First-principles data

According to PBEsol, La6Ni4N6SbP3 in Amm2 has a formation enthalpy of -1.2 eV per atom.
According to TM, Rh6Co2Ru in Immm, #71 has a net spin moment of 0.2 μB/atom.
According to r2SCAN, the (100) surface of SrCuGaSi2 in I-4m2 (8.5 Å film) has a surface energy of 0.8 J m-2.
According to r2SCAN, Hg2SnCs2Te4 in C2/m, #12 has a V/N of 39 Å3/atom.
At the EV93 level, Co(dca)2 in Pnnm, #58 shows a largest single-site spin moment (m_max) of 0.916 Bohr magnetons. In the lab, it shows an ordered moment of 2.67 μB (for Co, neutron powder diffraction).
According to PBEsol, a neutral V(Pd) center (site 3 of 4) in Pd4Zr3Sb4 in P1, #1 (33-atom cell, from the pure elements) has an energy of formation of 1.5 eV.
According to r2SCAN, Zr2HfBa2O8 in C2/m, #12 has a m_e* of 1.22 mₑ.
At the r2SCAN+rVV10 level, a Mn(V) center in VNbO5 in Pnma, #62 (1 in 4) shows a substitutional energy of 4.0 eV.
According to PBEsol, a slab cut parallel to the (100) plane of Zn2LaMg2 (about 9 Å thick (on the ordered crystal's own axes), with Ce for the outermost La) has a mean nearest-neighbour distance of 2.711 Å, a thickness between the outermost atoms of 6.454 Å and a shortest interatomic distance between a substituted site and the remainder of the film of 3.038 Å.
At the HSE06 level, the (001) face of HfY2P3 in I4/mmm, #139 (16.3 Å film) shows a theoretical band gap of 0.0 eV.
At the PBEsol level, a neutral V(Au) center in CuAu2Y3Mg3 in P31m, #157 (27-atom cell, from the pure elements) shows an energy of formation of 2.6 eV.
At the r2SCAN+SOC level, the (001) face of Pt2W in Cmcm, #63 (4.5 Å film) shows a D(E) averaged from about 0.2 eV below to about 0.2 eV above E_F of 0.836 states/eV per atom.